When ordered Zr0.5Ti0.5C (R-3m) is calculated with PET-OMAD-S (machine-learned potential), the volume is 11 Å³ per atom.
When VTaTiC3 (I4mm) is calculated with SevenNet-0 (machine-learned potential), the volume is 10 Å³ per atom.
We ran PBE+D3(BJ) on In2SbBi (P4mm) and found that its volume is 28 Å³ per atom.
Experiment gives MgS (Fm-3m) a volume of 17.61 Å³/atom (diffraction). When wurtzite MgS is calculated with DFT (PBEsol), the volume is 23 Å³ per atom.
As measured, CsSbF6 (R-3) has a volume of 18.62 Å³/atom (diffraction). We ran PET-OMAD-S (machine-learned potential) on CsSbF6 (R-3) and found that its volume is 19 Å³ per atom.
Experimentally, La (Fm-3m) has a volume of 37.30 Å³/atom (diffraction). When hcp La is calculated with DFT (PBEsol), the volume is 35 Å³ per atom.
We ran DFT-LDA on GeBiSbSe4 (R3m) and found that its volume is 25 Å³ per atom.
When ordered HfSi0.5Ge0.5O4 (Cmmm) is calculated with r2SCAN meta-GGA, the volume is 11 Å³ per atom.